1. MgSc in Pm-3m, on the lattice of MgAg: PBE computed band-gap energy 0.00 eV
2. scandium niobate in P4̄m2: rSCAN (remark: doubtful) electron effective mass 0.68 m_e
3. spinel zinc thiochromite, -1% [001] uniaxial strain: PBE net spin moment 0.86 μ_B/atom; vs experiment: unstrained ZnCr2S4 (Fd-3m): saturation moment per atom 0.8571 μB (single crystal, in a saturating field, 1.5 K, pulsed-field magnetisation)
4. YTOS in I4/mmm: r2SCAN atomic volume 14.9 A^3/atom
5. Mn2AuSi in P4/mmm: LDA atomic volume 12.5 A^3/atom
6. MgLa₂Ni₂ in P4/mbm: r2SCAN computed band-gap energy 0.00 eV
7. Rb₂Ag₂SiGeO₆ in C2: PBE+D3(BJ) electron effective mass 0.41 m_e
8. ScAlN₂ in P3m1: PBEsol computed minimum direct band gap 3.141 eV
9. SrCaTi2O6 in P4mm, +3.6% biaxial strain in the (001) plane, other dimensions held: PW91 computed minimum direct band gap 2.329 eV
10. lonsdaleite silicon: WC (remark: doubtful: it includes the strain energy of another functional's geometry) relative energy (diamond lattice taken as zero) 9.81 meV/atom
11. rock salt scandium mononitride in Fm3̄m: vdW-DF2 Hill-averaged shear modulus G_H 140.8 GPa, VRH Young's modulus 333.6 GPa, elastic constant C11 335.4 GPa, elastic constant C12 97.00 GPa, elastic constant C44 157.3 GPa
12. ReSSe, sheet: PBE DOS at the Fermi level 0.523 states/eV per atom, average in-plane Young's modulus of the sheet 81.62 N/m
13. Y3AlN4 in R-3m: r2SCAN enthalpy of formation -1.71 eV atom⁻¹
14. NaCl-type lanthanum phosphide: r2SCAN (remark: doubtful) electronic density of states near the Fermi level (within about 0.2 eV) 0.046 states/eV per atom
15. BaSrHfTiO₆ in F4̄3m: LAK computed minimum direct band gap 3.012 eV
16. ScGe₂InTe₅ in P3m1, (0001) biaxial strain, ε = -0.5%: PBE DOS at the Fermi level 0.154 states/eV per atom
17. perovskite potassium magnesium trifluoride: LDA bulk elastic modulus 91 GPa; vs experiment: bulk modulus 75 GPa (cubic perovskite, adiabatic)
18. ScInAl₂O₆ in R3: MACE-MPA-0 (machine-learned potential) atomic volume 10.3 A^3/atom
19. SrNi2Ag3 in P6/mmm, -1% biaxial strain in the (0001) plane: PBEsol lattice strain perpendicular to the (0001) planes 0.756 %
20. Au₅Sn in R32: PBE+D3(BJ) electronic density of states near the Fermi level (within about 0.2 eV) 0.280 states/eV per atom
21. TiIn₂ in I4/mmm: WC avg. Fermi velocity v_F 3.625 10⁵ m/s
22. Li2PbZrSe4 in Pmm2, at 2 GPa: PBEsol length of lattice vector a 3.861 Å, lattice constant b 5.442 Å, cell length c 8.266 Å, ρ_calc 6.006 g/cm³, nearest-neighbor distance averaged over all atoms 2.682 Å, mean distance between the zirconium site and the 6 closest atoms 2.690 Å
23. Fe₂Ni in P3̄m1, (0001) biaxial strain, ε = +1%: PBE computed band-gap energy 0.00 eV
24. Mg4Se3S in Pm-3m, +2.4% shear strain between [001] and [110]: GW (G₀W₀@PBE) computed minimum direct band gap 2.855 eV
25. In2BSb3 in P-3m1: revPBE+D3(BJ) electronic density of states near the Fermi level (within about 0.2 eV) 0.441 states/eV per atom
26. Al₂Cu in C2/m: LDA electronic density of states near the Fermi level (within about 0.2 eV) 0.296 states/eV per atom
27. HfTiTa₂O₈ in C222: vdW-DF-cx computed band-gap energy 0.00 eV
28. LaCr₂BO₆ in R32: PBE length of lattice vector a 5.062 Å, cell length c 14.45 Å, ρ_calc 5.434 g/cm³, nearest-neighbor distance averaged over all atoms 1.748 Å, distance from boron to the closest atom in its first coordination shell 1.446 Å, largest B–ligand distance in the first coordination shell 1.446 Å
29. GeAl in Cmmm: LDA enthalpy of formation 0.20 eV atom⁻¹
30. InGaN₂ in P4̄m2, -2% [100] uniaxial strain: GFN1-xTB (tight binding) atomic volume 14.7 A^3/atom
31. Si₃C₂Ge in I4̄m2, +1.6% [110] uniaxial strain: r2SCAN electronic density of states near the Fermi level (within about 0.2 eV) 0.190 states/eV per atom
32. aluminum in Fm3̄m: EAM (force field) bulk elastic modulus 75 GPa; vs experiment: bulk modulus 75 GPa (adiabatic)